Compound & Symmetry & System & observed & Functional & Remark & Cell volume per atom [Å³ per atom] \\
\hline
BaAlBO3F2 & P63/m & at 12 GPa & BaAlBO3F2 (P63/m) at ambient pressure: volume = 12.12 Å³/atom (diffraction) & r2SCAN meta-GGA & - & 10.8 \\
cubic InN & - & at 5 GPa & InN (P63mc) at ambient pressure: volume = 15.39 Å³/atom (diffraction) & B3LYP & - & 15.5 \\
Co4Pt5In & P4/mmm & - & - & HSE06 hybrid DFT & doubtful: the cell isn't fully relaxed & 14.6 \\
Co3CuNi4 & P2/m, monoclinic & - & - & GGA-PBEsol & - & 10.5 \\
Fe2Ge2La3 & Immm, orthorhombic & - & - & HSE03+SOC & - & 23.2 \\
AsB4NP2 & Pmm2, orthorhombic & - & - & r2SCAN0 & - & 10.5 \\
Ni7V2 & C2/m, monoclinic & - & - & r2SCAN meta-GGA & - & 11.1 \\
La2Rh4CuBi3 & P-4m2 & - & - & HISS & - & 21.5 \\
As4Te3 & R-3m, rhombohedral & under biaxial strain of +1.2% in the (0001) plane & - & SCAN+rVV10 & - & 25.1 \\
F3GaH3N & Aem2, orthorhombic & under biaxial strain of +2.25% in the (010) plane & unstrained F3GaH3N (Aem2): volume = 9.14 Å³/atom (diffraction) & r2SCAN meta-GGA & - & 9.2 \\
AsLa4Sb3Sc4 & Amm2, orthorhombic & - & - & r2SCAN meta-GGA & - & 26.5 \\
Mn3TiV6Zr2 & Immm, orthorhombic & -0.5% [001] uniaxial strain & - & MACE-MPA-0 (machine-learned potential) & - & 14.2 \\
Hg3Zn5S5Se3 & P3m1 & +1% biaxial strain in the (0001) plane & - & GGA-PBEsol & - & 22.9 \\
BiCaCoLa2 & Imma, orthorhombic & under biaxial strain of +0.5% in the (001) plane & - & r2SCAN meta-GGA & - & 29.6 \\
CsMgF3 & Pm-3m & started as Pm-3m & - & GGA-PBEsol & - & 14.6 \\
AuFe2NW & P4/mmm, tetragonal & - & - & GGA-PBEsol & not the ground state & 12.2 \\
CsFeF6 & R-3m & - & - & SevenNet-0 (machine-learned potential) & - & 18.1 \\
cotunnite-type CdF2 & - & - & CdF2 (Fm-3m): volume = 13.03 Å³/atom (diffraction) & PET-MAD-S 1.6+D3(BJ) (machine-learned potential) & - & 11.8 \\
TiNb5B3 & R3 & - & - & r2SCAN meta-GGA & - & 14.6 \\
Ge4VW & C2/m, monoclinic & under biaxial strain of -1.6% in the (100) plane & - & r2SCAN meta-GGA & - & 14.4 \\
In2ScTe4 & Imma, orthorhombic & - & - & r2SCAN meta-GGA & - & 33.8 \\
CS2 & Cmce & - & - & optB88-vdW & - & 25.1 \\
BiGaIr2Nb2 & I-42d, tetragonal & - & - & HSE06 hybrid DFT & - & 19.3 \\
Al5Au3 & Pmmm, orthorhombic & - & - & MACE-MPA-0 (machine-learned potential) & - & 16.4 \\
AgGaTe2 & I4/mcm, tetragonal & - & AgGaTe2 (I-42d): volume = 29.51 Å³/atom (diffraction) & PET-MAD-S 1.6 (machine-learned potential) & - & 26.5 \\
H6InSb & Fm-3m, cubic & - & - & r2SCAN meta-GGA & - & 15.1 \\
Cu2GeS4Zn & Ama2, orthorhombic & under biaxial strain of -1.5% in the (100) plane & - & PET-OMat-S (machine-learned potential) & - & 19.2 \\
AsNpTe & P4/nmm, tetragonal & +3% [001] uniaxial strain & - & CHGNet 0.3.0 (machine-learned potential) & - & 25.0 \\
MnFe & Cmmm & +2.4% biaxial strain in the (010) plane & - & PET-OMat-S (machine-learned potential) & - & 11.4 \\
Cd2N4NbW & P-6m2, hexagonal & at 5 GPa & - & GGA-PBEsol & - & 11.3 \\
Li2O3Ta & C2/c, monoclinic & - & - & SevenNet-l3i5 (machine-learned potential) & - & 9.4 \\
AlCoNbNi & F-43m, cubic & under biaxial strain of -1% in the (001) plane & - & SevenNet-l3i5 (machine-learned potential) & - & 13.3 \\